Computed values

crystal; symmetry; case; method; remark; result; observed
monoclinic ordered MoS0.25Se1.75; Pm; +3% biaxial strain in the (001) plane; PET-MAD-S 1.6+D3(BJ) (machine-learned potential); -; mean atomic volume 21 Å^3/atom; -
tetragonal PZT 50/50; P4mm; -; r²SCAN; -; calculated minimum direct band gap 2.428 eV; -
tetragonal Cu1 Ga2; P4/mmm; -; RPBE; -; DOS within ~0.2 eV of E_F 0.361 states/eV per atom; -
PtSc2SnO6; P-6m2; -; PBEsol; -; calculated band gap E_g 0.0 eV; -
cubic Cl1 O4 Tl1; F-43m; +1.5% biaxial strain in the (110) plane; LDA; -; calculated band gap E_g 4.5 eV; -
hexagonal Hf1 Mo1 N2; P-6; +3% uniaxial strain along [0001], other dimensions held; PBEsol; -; "DOS within ~0.4 eV of E_F 0.207 states/eV per atom; strain energy 17.83 meV/atom; σ (uniaxial, tension positive) 16.32 GPa"; -
InGa2BN4; P3m1; -; PBE; -; formation enthalpy -0.1 eV atom⁻¹; -
CePtSi2; Cmcm; +1% biaxial strain in the (100) plane; LDA; -; "DOS within ~0.2 eV of E_F 1.517 states/eV per atom; spin polarization around the Fermi energy 36.16 %; max. atomic spin moment m_s 0.217 Bohr magnetons"; CePtSi2 (Cmcm): ordered moment = 0.45 μB (for Ce, averaged over a spin-density wave, at 0.3 K, by neutron diffraction, on a polycrystal)
face-centered cubic erbium metal; -; -; LAK; -; magnetic moment per atom 3.3 μB per atom; Er (P63/mmc): saturation moment per atom = 9.1 μB (0 K)
orthorhombic Hf1 O9 Pb3 Ti2; Cmmm; at 2 GPa; BLYP; -; mean atomic volume 13 Å^3/atom; -
B2 NiGa; Pm-3m; -2% biaxial strain in the (110) plane; PBEsol; -; "density 9.190 g/cm³; average nearest-neighbor distance ⟨d_NN⟩ 2.438 angstrom; minimum distance from Ni to its nearest neighbors 2.438 angstrom; maximum first-shell bond length around nickel 2.503 angstrom; strain perpendicular to the (110) plane 1.873 %"; -
orthorhombic Ag12 Sb1 Sn3; Pmm2; -; PBEsol; doubtful; DOS within ~0.4 eV of E_F 0.248 states/eV per atom; -
Nb1 Re1 S4; -; sheet; PBE; -; reciprocal of the direction-averaged inverse hole effective mass 2.333 m₀; -
trigonal Be1 S4 Zn3; P3m1; -; PET-OMAD-S (machine-learned potential); -; formation enthalpy -0.9 eV atom⁻¹; -
wurtzite magnesium selenide; P6_3mc; -; PBEsol; -; calculated band gap E_g 2.5 eV; MgSe (zinc blende, F-43m): band gap = 4.05 eV (300 K)
orthorhombic Fe1 Mn5 Sn2; Amm2; -; PET-OMat-S (machine-learned potential); -; "isotropic shear modulus μ (Hill approximation) 58.57 GPa; VRH Young's modulus 149.8 GPa"; -
hexagonal Bi1 Pb1; P-6m2; -; PBE; -; "DOS within ~0.2 eV of E_F 0.587 states/eV per atom; average Fermi velocity 10.91 10⁵ m/s"; -
rhombohedral ordered HgS0.5Se0.5; R3m; on the lattice of Cd2SSe; PBEsol; -; lowest optical phonon frequency at Γ (imaginary shown as negative) 19.14 cm-1; -
cubic C3 Ge5; P-43m; -; PBE; without LO-TO splitting; highest optical phonon frequency at Γ 583 cm-1; -
cubic ordered Al0.25Ga0.75Sb; P-43m; -2.4% uniaxial strain along [111]; r²SCAN; -; calculated minimum direct band gap 0.393 eV; -
1T-SnSe2; P-3m1; -; PBE+D3(BJ); -; "isotropic shear modulus μ (Hill approximation) 19.65 GPa; VRH Young's modulus 49.54 GPa; c11 102.6 GPa; c12 28.32 GPa; c13 18.00 GPa"; -
tetragonal Ba2 O6 Pb1 Sn1; P4/mmm; -2% biaxial strain in the (100) plane; PBE+D3(BJ); doubtful; DOS within ~0.2 eV of E_F 0.021 states/eV per atom; -
Pd2As; Cmc21; -; SCAN; -; calculated band gap E_g 0.0 eV; Pd2As (phase not stated): band gap = 0 eV (a metal, no gap)
hexagonal indium(III) phosphide; P-6m2; -; PBEsol; -; mean atomic volume 21 Å^3/atom; InP (F-43m): volume = 25.03 Å³/atom (diffraction)